{"compound": "ordered Sc0.5Al0.5N", "space_group": "R-3m", "method": "r²SCAN+D3(BJ)", "average volume per atom [Å3/atom]": 9.7}
{"compound": "HfVN2", "space_group": "P4/mmm", "system": "spins ferromagnetic", "method": "DFT-PBE", "total magnetic moment per atom [μ_B/atom]": 0.28}
{"compound": "TiCl4", "space_group": "P2/c", "method": "MACE-MPA-0+D3(BJ) (machine-learned potential)", "average volume per atom [Å3/atom]": 26.1, "expt.": "TiCl4 (P21/c): volume = 29.62 Å³/atom (150 K, diffraction)"}
{"compound": "W3Mo3Co7", "space_group": "R3m", "system": "+3% uniaxial strain along [0001]", "method": "DFT (LDA)", "near-Fermi-level density of states (DOS, window half-width ≈ 0.4 eV) [states/eV per atom]": 1.184, "spin polarization near the Fermi level [%]": -3.36, "maximum site-projected spin moment [μ_B]": 0.762}
{"compound": "MgYGa", "space_group": "P-62m", "method": "DFT-PBEsol", "ρ_calc [g cm⁻³]": 4.623, "mean nearest-neighbour distance [Å]": 2.879, "lattice parameter a [Å]": 7.203, "lattice parameter c [Å]": 4.387, "mean distance d_avg of the 15 nearest atoms from the Y site [Å]": 3.366, "expt.": "a = 7.269, c = 4.42 Å (293 K, diffraction)"}
{"compound": "GaAl2Sb2As", "space_group": "Imm2", "system": "+1.5% biaxial strain in the (001) plane, other dimensions held", "method": "PW91", "strain energy [meV/atom]": 4.534, "mean in-plane stress (negative in compression) [GPa]": 1.678}
{"compound": "chalcopyrite silver aluminum telluride", "system": "+0.75% biaxial strain in the (001) plane", "method": "PBE+D3(BJ)", "average volume per atom [Å3/atom]": 30.7, "expt.": "unstrained AgAlTe2 (I-42d): volume = 29.31 Å³/atom (diffraction)"}
{"compound": "W2CrO9", "space_group": "P4/mmm", "method": "PET-OMat-S (machine-learned potential)", "remark": "without LO-TO splitting", "highest phonon wavenumber at q = 0 (without LO–TO splitting) [cm^-1]": 866}
{"compound": "Tb4MnSb2", "space_group": "I4/m", "method": "DFT-PBE", "average volume per atom [Å3/atom]": 28.2}
{"compound": "InPS4", "space_group": "I-4", "system": "+1% uniaxial strain along [100]", "method": "HSE06@PBE", "calculated minimum direct band gap [eV]": 3.466, "expt.": "unstrained InPS4 (I-4): band gap = 3.44 eV"}
{"compound": "NiSBr", "system": "2D sheet", "method": "DFT (LDA)", "near-Fermi-level density of states (DOS, window half-width ≈ 0.2 eV) [states/eV per atom]": 0.634}
{"compound": "Pb2SnI6", "space_group": "P3m1", "system": "+4.5% biaxial strain in the (0001) plane", "method": "DFT (LDA)", "conduction-band effective mass [m_e]": 0.38}